{"compound": "Bi2GeN", "space_group": "P63/mmc", "method": "PBEsol", "cell volume per atom [A^3/atom]": 20.9}
{"compound": "Hf3Rh4Ni", "space_group": "P4/mmm", "system": "on the lattice of Ti3Rh4Ni", "method": "PBEsol", "remark": "doubtful: the average over energy may be far from the value at the Fermi level itself, and can even change the other way", "density of electronic states g(E) within roughly 0.2 eV on either side of the Fermi level [states/eV per atom]": 0.433}
{"compound": "In5AsSb4", "space_group": "R3m", "system": "+1.5% biaxial strain in the (0001) plane", "method": "PET-MAD-S 1.6 (machine-learned potential)", "cell volume per atom [A^3/atom]": 34.3}
{"compound": "AuCl3", "space_group": "P21/c", "system": "-1% biaxial strain in the (001) plane", "method": "HSE06+D3", "a [Å]": 6.643, "b-axis lattice constant [Å]": 11.14, "lattice parameter c [Å]": 6.705, "theoretical density [g/cm³]": 4.464, "average nearest-neighbor distance [Å]": 2.267, "min. Au–1NN distance [Å]": 2.241, "expt.": "AuCl3 (P21/c): a = 6.57, b = 11.04, c = 6.44 Å (X-ray cell quoted from Acta Cryst. 11, on the paper's own axes); unstrained AuCl3 (P21/c): density 4.67 g/cm³"}
{"compound": "CuPt", "space_group": "Pmma", "method": "EAM (force field)", "remark": "doubtful: it relaxed to a cell whose proportions differ from the given one's by over 8%", "cell volume per atom [A^3/atom]": 12.7}
{"compound": "Sr2LuFeO6", "space_group": "Fm-3m", "method": "mBJ", "remark": "not the ground state", "net magnetization [Bohr magnetons per atom]": 0.30}
{"compound": "FePt3", "space_group": "P4/mmm", "method": "PBEsol", "density of electronic states g(E) within roughly 0.4 eV on either side of the Fermi level [states/eV per atom]": 0.949, "largest on-site spin moment [μ_B]": 3.225, "magneto-crystalline anisotropy energy per atom (positive values indicate an easy axis) [meV per atom]": 0.099, "magnetocrystalline anisotropy energy density (positive for an easy axis) [MJ/m³]": 1.110, "μ_orb of the most magnetic element [μ_B]": 0.039, "expt.": "FePt3 (chemically disordered, Fm-3m): magnetic anisotropy constant 0.006 MJ/m³ (film, uniaxial Ku, disordered by ion irradiation); FePt3 (phase not stated): ordered moment 3.3 μB (for Fe)"}
{"compound": "Co2Ga2Se5", "space_group": "P-3m1", "system": "under 1.5 GPa pressure", "method": "PBEsol+DMFT", "largest persistent d-electron local moment in the paramagnet [μ_B]": 0.901, "maximum equal-time d-shell moment [μ_B]": 1.570, "ratio of the quasiparticle effective mass to the band mass": 3.321}
{"compound": "SnVS2Se2", "space_group": "P-6m2", "method": "rVV10", "remark": "doubtful: the cell is unstable against strain in DFT", "C11 [GPa]": 96.33, "C12 [GPa]": 27.61, "C13 [GPa]": 31.78, "C33 [GPa]": 44.89, "C44 [GPa]": -20.81}
{"compound": "Ti3B2O", "space_group": "C2/c", "method": "PBEsol", "compression modulus [GPa]": 209}
{"compound": "Ni6CuAgGa4", "space_group": "I4/mmm", "method": "HSEsol", "cell volume per atom [A^3/atom]": 11.8}
{"compound": "MgLaZn2In", "space_group": "F222", "system": "chemically ordered, I-4m2", "method": "PBEsol", "a [Å]": 6.175, "b-axis lattice constant [Å]": 6.191, "lattice parameter c [Å]": 11.43, "theoretical density [g/cm³]": 6.217, "average nearest-neighbor distance [Å]": 2.724}